* Si2CN4 (Aea2), -1.2% biaxial strain in the (001) plane: GGA-PBEsol length of lattice vector a 5.437 Å, lattice parameter b 13.81 Å, lattice parameter c 4.885 Å, volumetric mass density 2.249 g/cm3, mean nearest-neighbor separation 1.490 Å, smallest first-neighbour distance of silicon 1.681 Å [experiment: Si2CN4 (Aea2): a = 5.44, b = 13.58, c = 4.81 Å (powder, diffraction, on the paper's own axes)]
* Ge5Si3 (P3m1, trigonal), +1% isotropic strain within the (0001) plane: Tersoff (force field) E_strained − E_unstrained 2.504 meV atom⁻¹, average in-plane stress (tensile positive) 1.867 GPa
* InGaAs2 (Cm, monoclinic): GGA-PBE smallest first-neighbour distance of arsenic 2.473 Å, longest As–neighbour distance in the first coordination sphere 2.688 Å
* LaAu (Cmcm): PW91 density of states within about 0.2 eV of the Fermi energy 0.728 states/eV per atom, average Fermi velocity 4.398 10⁵ m/s